Formula & Space group & Case & Functional & Remark & Highest Γ-point phonon frequency [1/cm] & experiment \\
\hline
CdS & R3m & - & GGA-PBEsol & without LO-TO splitting & 294 & CdS (F-43m): highest zone-centre phonon = 246 cm⁻¹ (film, 4.1 nm, 100 K, in situ resonant Raman) \\
VBaN3 & #63 & at 4 GPa & PET-MAD-S 1.6 (machine-learned potential) & without LO-TO splitting & 1191 & - \\
AuCuLu10 & #139 & - & r²SCAN & without LO-TO splitting & 118 & - \\
SiGeS4 & I41/a & - & HSE06+D3(BJ) & without LO-TO splitting & 614 & - \\
Al4P3Sb & #156 & on the lattice of Ga4P3Sb & MACE-MPA-0 (machine-learned potential) & without LO-TO splitting & 434 & - \\
GaZn2Ti3 & #65 & - & r²SCAN & without LO-TO splitting & 278 & - \\
In2CH2 & P-3m1 & - & PET-MAD-S 1.6 (machine-learned potential) & without LO-TO splitting & 1881 & - \\
Pt3YP & #99 & -3% biaxial strain in the (001) plane, other dimensions held & PET-MAD-S 1.6 (machine-learned potential) & without LO-TO splitting & 479 & - \\
RuLaBa2O6 & #148 & +1% uniaxial strain along [0001] & HSE & not the ground state; without LO-TO splitting & 759 & - \\
SnCaO3 & #12 & - & r²SCAN & without LO-TO splitting & 706 & - \\
NaAg3HfS4 & P-43m & +2.25% shear strain between [001] and [110] & GGA-PBEsol & without LO-TO splitting & 371 & - \\
GaPtCa2N & #123 & - & r²SCAN & without LO-TO splitting & 733 & - \\
AlIn3P3Sb & #8 & - & r²SCAN & without LO-TO splitting & 399 & - \\
RbHgAlF6 & P312 & - & SevenNet-0 (machine-learned potential) & without LO-TO splitting & 525 & - \\
TaHf3P & #221 & - & SOGGA & without LO-TO splitting & 539 & - \\
InSrS2Cl & #12 & on the lattice of SrBiS2Cl & r²SCAN & without LO-TO splitting & 295 & - \\
Bi3AuCu & #11 & - & PET-OMat-S (machine-learned potential) & without LO-TO splitting & 151 & - \\
AuMoTi2 & #123 & - & HSEsol & without LO-TO splitting & 332 & - \\
Cu5Ge & #65 & on the lattice of Cu5Si & GGA-PBEsol & without LO-TO splitting & 259 & - \\
MgTi2Pd3 & P4/mmm & - & GGA-PBEsol & without LO-TO splitting & 273 & - \\
Al2GaP3 & #186 & - & GGA-PBEsol & without LO-TO splitting & 473 & - \\
Sc8Si5C & #82 & - & PET-OMat-S (machine-learned potential) & without LO-TO splitting & 410 & - \\
tetragonal HfSrO3 & - & +1.5% biaxial strain in the (110) plane & GGA-PBEsol & without LO-TO splitting & 794 & - \\
kesterite SnZnAg2Te4 & - & - & GGA-PBEsol & without LO-TO splitting & 178 & - \\